Calculated properties

In the lab, SiC (P63mc) shows a hole mass of 1 m_e (4H, density-of-states). PBEsol gives 4H-silicon carbide an orientationally averaged effective hole mass (harmonic average) of 0.613 m_e.
Experimentally, unstrained TaN (P-6m2) has a volume of 10.78 Å³/atom (diffraction). PBE gives WC-type tantalum nitride (-2.4% equibiaxial strain in (0001)) an average volume per atom of 10.5 Å^3/atom.